Calculated properties

formula  symmetry  case  observed  functional  remark  average volume per atom [Å³ per atom]
Lu0.25Sc0.75VO4  I4_1/amd  random-alloy phase  -  r²SCAN  -  12
HfNAt  Pmmn  -  -  r2SCAN+rVV10  -  25
Co4B6O13  I-43m  -  volume = 9.11 Å³/atom (diffraction)  r2SCAN+U  -  9
Mo6SbS8  R-3  -  -  r²SCAN  -  18
Bi2O2Te0.5Se0.5  I4/mmm  random-alloy phase  -  r²SCAN  The cell didn't keep the structure that is given, since the atoms of one kind of site moved 0.09 Å together, so its values are those of a distorted form  20
ZnTa2N4  Fd-3m  -  -  r²SCAN  -  12
Al3B28  P1  -  -  r²SCAN  -  8
ZrAuGa  P6_3/mmc  -  -  r²SCAN  -  18
TiNbC2  P4/mmm  -  -  r²SCAN  -  11
Al0.5Hf0.5B2  P6/mmm  random alloy  -  r²SCAN  -  9
Sr0.083Ca0.917Ta2O6  Pnma  random-alloy phase  -  r²SCAN  -  12
NiVO4  C2/m  -  -  r2SCAN+U  -  11
Cu2Cd0.75Fe0.25GeSe4  I-42m  random-alloy phase  -  r²SCAN  -  23
CaRuO4  Pbcn  -  -  r²SCAN  -  13
Sr2SnO4 (distrontium stannate)  P4_2/ncm  -  -  r²SCAN  -  15
Hf0.886Zr0.114S2  P-3m1  random alloy  -  r2SCAN+rVV10  -  22
SrRuSbO6  P-31m  random-alloy phase  -  r²SCAN  -  14
monoclinic As2Se3  P21/c  -  volume = 25.93 Å³/atom (diffraction)  r2SCAN+rVV10  -  26
Ba5Ti4MoO15  Cmmm  -  -  r²SCAN  -  13
BaCoP  P4/nmm  -  -  r2SCAN+rVV10  -  24
Al2Se3  P3m1  -  Al2Se3 (Cc): volume = 24.63 Å³/atom (diffraction)  r2SCAN+rVV10  -  23
VH2 (vanadium dihydride)  I4/mmm  -  VH2 (Fm-3m): volume = 6.49 Å³/atom (diffraction)  r²SCAN  -  7
Y0.246Ho0.754N  Fm-3m  random-alloy phase  -  r²SCAN  -  14
Sr4MgFe3O12  Im-3m  -  -  r²SCAN  -  11